Computed values

compound & space group & lab value & functional & cell volume per atom [A^3/atom] \\
\hline
tetragonal NaBa2GdTe4 & #122 & - & r2SCAN+rVV10 & 41.7 \\
tetragonal BaGe2As2 & #105 & volume = 26.26 Å³/atom (diffraction) & DFT (r2SCAN) & 26.9 \\